Task: estimate the HSE06 result for NiAs-type NbS.
Answer: volume per atom 15.2 Å³ per atom
Experimentally, it has a volume of 15.42 Å³/atom (diffraction).

Q: What does r²SCAN give for ordered Zr0.5Hf0.5S1.75Se0.25 in Cm (at p = 4 GPa)?
A: The volume per atom is 22.1 Å³ per atom.

Task: estimate the MACE-MPA-0 (machine-learned potential) result for IrBiO4 in C2/c.
Answer: softest optical mode frequency at q = 0 (negative if unstable) 55.40 cm^-1

Task: estimate the SCAN result for Ni3In in I4/mmm (remark: doubtful: it includes the strain energy of another functional's geometry).
Answer: formation energy 0.00 eV atom⁻¹
In the lab, Ni3In (P63/mmc) shows a formation enthalpy of -47.1 kJ/mol (at 298 K).